Simulation summary

Task: estimate the DFT (r2SCAN) result for half-Heusler PdMnSb in F4̄3m, no. 216.
Answer: formation energy per atom -0.24 eV atom⁻¹

Q: What does DFT (PBE) give for cubic VMnRb₂F₆ in Fm3̄m, no. 225?
A: The calculated smallest valence-to-conduction band separation at the same k-point is 1.25 eV.

Task: estimate the hybrid DFT (HSE06) result for Li15Lu16AuO32 in P1.
Answer: cell volume per atom 12.4 Å³/atom

Q: What does r2SCAN+rVV10 give for orthorhombic perovskite HgKF₃?
A: The calculated band gap is 1.58 eV.

Q: What does DFT (r2SCAN) give for orthorhombic CuLuS₂ in Pnma, no. 62?
A: The calculated band gap is 1.93 eV.

Q: What does DFT (r2SCAN) give for tetragonal KH₄Cl₅ in I4₁/a, no. 88?
A: The net magnetization is 0.00 Bohr magnetons per atom.

Q: What does hybrid DFT (HSE06) give for Rb2CuRhCl6 in Fm-3m?
A: The calculated smallest valence-to-conduction band separation at the same k-point is 2.05 eV.

Task: estimate the PBEsol against the same mixture result for RhIr3S6 in R3 (compare: mixture).
Answer: E(compound) − E(competing-phase mixture) in PBEsol 9 meV per atom

Task: estimate the r2SCAN+rVV10 result for RaThF6 in R-3m.
Answer: density ρ 6.67 g/cc and cohesion energy 5.91 eV atom⁻¹

Q: What does DFT (r2SCAN) give for orthorhombic Ir₃ThSi₂ in Imma, no. 74?
A: The bulk modulus K is 227 GPa.

Task: estimate the DFT (r2SCAN) result for hexagonal Mn₂Hf in P6₃/mmc, no. 194.
Answer: formation energy per atom -0.19 eV atom⁻¹
In the lab, it shows a formation enthalpy of -61 kJ/mol, or -0.21 eV per atom (give or take 0.021, by direct synthesis calorimetry).

Q: What does DFT (r2SCAN) give for monoclinic MgN₆ in P2/m, no. 10?
A: The density ρ is 1.68 g/cc, the formation energy ΔE_cp relative to the most competing phases is 287 meV per atom and the cohesion energy is 4.29 eV atom⁻¹.

Task: estimate the r2SCAN+rVV10 result for orthorhombic PbSe in Cmcm, no. 63.
Answer: net magnetization 0.00 Bohr magnetons per atom

Task: estimate the r2SCAN+rVV10 result for cubic ScNaCs₂I₆ in Fm3̄m, no. 225.
Answer: density ρ 4.34 g/cc, formation energy ΔE_cp relative to the most competing phases 13 meV per atom and cohesion energy 3.17 eV atom⁻¹

Task: estimate the DFT (r2SCAN) result for trigonal YLi₂NaP₂ in P3̄m1, no. 164.
Answer: net magnetization 0.00 Bohr magnetons per atom

Task: estimate the r2SCAN+U+rVV10 result for K3Mo2Br3Cl6 in P1.
Answer: formation energy per atom -1.59 eV atom⁻¹

Q: What does DFT (r2SCAN) give for monoclinic Cu₇Bi₂S₇ in Cm, no. 8?
A: The formation energy per atom is -0.26 eV atom⁻¹.

Task: estimate the r2SCAN+rVV10 result for orthorhombic ordered KHg₀.₅Cd₀.₅P in Ibam, no. 72.
Answer: cell volume per atom 25.4 Å³/atom

Q: What does r2SCAN+U give for triclinic Fe₅Li₃O₈ in P1, no. 1?
A: The formation energy per atom is -1.78 eV atom⁻¹.

Task: estimate the hybrid DFT (HSE06) result for rhombohedral MgOHCl in R3m, no. 160.
Answer: calculated band gap 5.80 eV

Task: estimate the r2SCAN+U result for cubic Mo₂MgO₄ in Fd3̄m, no. 227.
Answer: density ρ 5.49 g/cc

Task: estimate the hybrid DFT (HSE06) result for cubic ordered K₀.₇₅Na₀.₂₅F in Pm3̄m, no. 221.
Answer: formation energy per atom -2.74 eV atom⁻¹

Task: estimate the DFT (r2SCAN) result for wolframite TaInO₄ in P2/c, no. 13.
Answer: density ρ 8.24 g/cc, formation energy ΔE_cp relative to the most competing phases -58 meV per atom and cohesion energy 6.25 eV atom⁻¹

Q: What does a learned potential, which relaxed it where DFT didn't give for trigonal Nb₂Sc₃Li₃C₄ in P3̄m1, no. 164?
A: The MLIP-optimized volume is 15.34 Å³/atom, the ML-potential formation energy at its own relaxed geometry is -0.514 eV atom⁻¹ and the MLIP hull distance at the MLIP-optimized geometry is 39 meV per atom.

Task: estimate the DFT (PBE) result for orthorhombic Ta₄LaB₄ in Immm, no. 71.
Answer: calculated band gap 0.00 eV

Task: estimate the r2SCAN+rVV10 with independent particles and HSE06's gap, at long wavelengths result for orthorhombic NaAs₂F₇ in Imm2, no. 44 (gap: HSE06, wavelength: 589, thickness: 500).
Answer: static refractive index in the independent-particle approximation 1.59 and long-wavelength birefringence in the independent-particle approximation 0.139

Q: What does HSE06 with spin-orbit coupling give for monoclinic TaKS₃ in P2₁, no. 4?
A: The overall proportion of CBM spin polarization along one axis from HSE06 is 93 %, the HSE06 VBM valley splitting is 0.000 meV and the E_g^dir − E_g (HSE06+SOC) is 0.00 eV.

Task: estimate the DFT (r2SCAN) result for trigonal PtUAsH in P3m1, no. 156.
Answer: net magnetization 0.00 Bohr magnetons per atom

Q: What does DFT (r2SCAN) give for orthorhombic VMnCuO₄ in Imma, no. 74?
A: The cell volume per atom is 11.1 Å³/atom.
Experiment gives VMnCuO4 (Cmcm) a volume of 11.67 Å³/atom (293 K, diffraction).

Task: estimate the DFT (r2SCAN) result for Ba2AuBi in Fm-3m.
Answer: formation energy per atom -1.04 eV atom⁻¹

Q: What does r2SCAN+U give for tetragonal Ti₃Rb₄F₁₃ in I4̄m2, no. 119?
A: The formation energy per atom is -3.44 eV atom⁻¹.

Task: estimate the DFT (r2SCAN) result for triclinic Al₂SiO₅ in P1̄, no. 2.
Answer: cell volume per atom 9.2 Å³/atom
In the lab, Al2SiO5 (Pnnm) shows a volume of 10.71 Å³/atom (295 K, diffraction).